Computed values

Calculations on InSb (Immm) (-1% biaxial strain in the (100) plane) with PET-OMAD-S (machine-learned potential) yield a volume of 26 Å3/atom. Experiment gives unstrained InSb (F-43m) a volume of 33.85 Å³/atom (diffraction). Calculations on Cs2CdSeSO6 (No. 160) with DFT-PBEsol yield a volume of 18 Å3/atom. Calculations on Nb4C3Hf (P63/mmc) (-3% biaxial strain in the (0001) plane) with DFT-PBEsol yield a volume of 13 Å3/atom. With PBE+D3(BJ), we obtain for Hf3Ta2S2Se8 (No. 8) (biaxially strained by +1% in the (010) plane) a volume of 23 Å3/atom. With PET-OMAD-S (machine-learned potential), we obtain for TiGeCSi (No. 156) a volume of 16 Å3/atom. With DFT-PBE, we obtain for magnesium oxide (No. 225) (biaxially strained by +1.2% in the (111) plane) a volume of 10 Å3/atom. In experiments on unstrained MgO (Fm-3m), the volume is 9.34 Å³/atom (diffraction). With MACE-MPA-0 (machine-learned potential), we obtain for LaAgSn2O6 (No. 123) (pressurized to 8 GPa) a volume of 13 Å3/atom. With PET-OMat-S (machine-learned potential), we obtain for NbAl2 (No. 180) a volume of 17 Å3/atom. Calculations on Ge2Bi2Se2Te3 (No. 8) with PET-MAD-S 1.6 (machine-learned potential) yield a volume of 31 Å3/atom. With DFT-PBE, we obtain for beta-lead dioxide (No. 136) (uniaxial [110] strain of +0.8%) a volume of 15 Å3/atom. As measured, unstrained PbO2 (P42/mnm) has a volume of 13.88 Å³/atom (diffraction). With PET-MAD-S 1.6 (machine-learned potential), we obtain for 24R-silicon carbide (uniaxial [0001] strain of +1.5%) a volume of 10 Å3/atom. In the lab, unstrained SiC (24-layer polytype, R3m) shows a volume of 10.37 Å³/atom (diffraction). Calculations on TaNbO5 (No. 8) with MACE-MPA-0+D3(BJ) (machine-learned potential) yield a volume of 17 Å3/atom. Calculations on Ga2AlP2As (No. 156) (pressurized to 2 GPa) with SCAN yield a volume of 21 Å3/atom. Calculations on gallium antimonide (No. 123) with DFT-PBEsol yield a volume of 25 Å3/atom. Calculations on SbRuO3 (No. 161) with SevenNet-l3i5 (machine-learned potential) yield a volume of 13 Å3/atom. Calculations on chromium(II) iodide (No. 4) (uniaxial [100] strain of -1%) with PBE+D3(BJ) yield a volume of 31 Å3/atom. Experiment gives unstrained CrI2 (Cmc21) a volume of 33.43 Å³/atom (diffraction). Calculations on TaVB2 (No. 166) with PET-OMat-S (machine-learned potential) yield a volume of 11 Å3/atom. With DFT-PBE, we obtain for CdZn2HgSe2Te2 (No. 35) a volume of 30 Å3/atom. With DFT (LDA), we obtain for L10 NiCu (P4/mmm) a volume of 10 Å3/atom. With DFT-PBEsol, we obtain for Al2AsSb (No. 160) (uniaxial [11-20] strain of -2%) a volume of 26 Å3/atom. Calculations on NaCuH2O2 (No. 5) with MACE-MPA-0+D3(BJ) (machine-learned potential) yield a volume of 11 Å3/atom. With SCAN, we obtain for InGaAl2O6 (P-3m1) a volume of 10 Å3/atom. With DFT-PBE, we obtain for LiAg2Al (No. 123) (biaxially strained by +1.5% in the (001) plane) a volume of 16 Å3/atom. Measurements on unstrained LiAg2Al (Fm-3m) find a volume of 15.74 Å³/atom (diffraction). Calculations on Cd5S4Te (R3m) with DFT-PBE yield a volume of 28 Å3/atom.